Simulation summary

## hexagonal zirconium(II) oxide (P$\bar{6}$2m, no. 189)
MACE-MPA-0 (machine-learned potential) results
volume: 13.1 Å³ per atom
experiment: ZrO (Fm-3m): volume 12.33 Å³/atom (diffraction)

## BSeS (P$\bar{1}$, no. 2)
PET-MAD-S 1.6+D3(BJ) (machine-learned potential) results
volume: 23.6 Å³ per atom

## ordered Fr$_4$HgAs$_{0.5}$P$_{1.5}$ (Pm, no. 6)
HSE06 hybrid DFT results
volume: 48.5 Å³ per atom

## platinum (P6$_3$/mmc, no. 194)
PET-MAD-S 1.6 (machine-learned potential) results
volume: 15.5 Å³ per atom
experiment: Pt (Fm-3m): volume 15.09 Å³/atom (diffraction)